Simulation summary

| formula | space group | case | method | remark | result | experiment |
|---|---|---|---|---|---|---|
| Ba2PbMoO6 | P4/mmm, No. 123 | - | DFT (PBE) | doubtful | maximum local spin moment 0.250 μB | - |
| KBiRu2O6 | Imm2, No. 44 | - | HSE06 hybrid DFT | - | maximum local spin moment 1.427 μB | - |
| ScBi2FeO6 | R3, No. 146 | - | PBE+U | - | maximum local spin moment 4.241 μB | - |
| MgMnSe2 | I41/amd, No. 141 | - | DFT (PBE) | - | maximum local spin moment 4.293 μB | - |
| BaMoP2O8 | C2/m, No. 12 | +1% uniaxial strain along [001] | DFT (PBEsol) | - | maximum local spin moment 1.667 μB; elastic strain energy 0.250 meV per atom; uniaxial stress (tension positive) 0.805 GPa | unstrained BaMoP2O8 (monoclinic yavapaiite-type, C2/m): ordered moment = 1.42 μB (for Mo, 1.5 K, neutron powder diffraction) |
| YTiAl2O6 | I-42m | - | DFT (PBE) | - | maximum local spin moment 0.783 μB | - |
| BaCoP2O7 | P-1, No. 2 | - | r2SCAN meta-GGA | - | maximum local spin moment 2.710 μB | - |
| YNiBO4 | Pnma, No. 62 | - | r2SCAN meta-GGA | - | maximum local spin moment 1.710 μB | - |
| NaCo3F7 | C2/c | - | PBE+U | - | maximum local spin moment 2.810 μB | - |
| BaMnSb2 | I4/mmm | +1.5% uniaxial strain along [110] | r2SCAN meta-GGA | - | maximum local spin moment 4.162 μB; elastic strain energy 1.231 meV per atom; uniaxial stress (tension positive) 0.950 GPa | BaMnSb2 (I4/mmm): ordered moment = 3.95 μB (for Mn, at 4 K, by neutron diffraction, on a single crystal) |
| SrTi2Cr2O9 | Pmmn | - | PBE+U | - | maximum local spin moment 2.130 μB | - |
| BaCoMn2O6 | C2/m, No. 12 | - | r2SCAN meta-GGA | - | maximum local spin moment 3.240 μB | - |